Computed values

Calculations on gray selenium (Se) ((10-10) in-plane biaxial strain of +1.6%, no out-of-plane cell relaxation) with PBE+D3(BJ) (remark: without LO-TO splitting) yield a highest phonon wavenumber at q = 0 (without LO–TO splitting) of 200 cm-1. When unstrained Se (trigonal selenium, P3121) is measured, the highest zone-centre phonon is 237 cm⁻¹ (single crystal, A1, Raman).
With PW91, we obtain for orthorhombic Ni2FeMn (Pmmm) (remark: doubtful: it includes the strain energy of another functional's geometry) a formation enthalpy of -0.05 eV/atom.
Calculations on Nb3Ta3PtAl (R3) with LAK yield a density of electronic states g(E) within roughly 0.2 eV on either side of the Fermi level of 1.086 states/eV per atom.
Calculations on a sheet of WHfSTe3 (on the lattice of WMoSTe3) with PBEsol yield a calculated electronic band gap of 0.00 eV.
Calculations on a sheet of gallium(II) sulfide with PBEsol yield an ionization potential of 6.34 eV.
Calculations on orthorhombic Ni5Co3B4 (Amm2) (-2% (001) biaxial strain) with PBEsol yield a density of electronic states g(E) within roughly 0.4 eV on either side of the Fermi level of 0.893 states/eV per atom, a degree of spin polarisation around E_F of -17.22 % and a largest local spin magnetic moment μ_spin of 0.644 Bohr magnetons.
Calculations on monoclinic BaPI (Cc) ((010) in-plane biaxial strain of +2.4%, no out-of-plane cell relaxation) with PBE yield an energy relative to the unstrained structure of 8.092 meV atom⁻¹ and an average in-plane stress (σ_xx + σ_yy)/2 (tensile > 0) of 1.376 GPa.
Calculations on hcp Hf (P63/mmc) (at 3 GPa) with r2SCAN yield a volume per atom of 21.9 A^3/atom. Experimentally, Hf (P63/mmc) at ambient pressure has a volume of 22.38 Å³/atom (diffraction).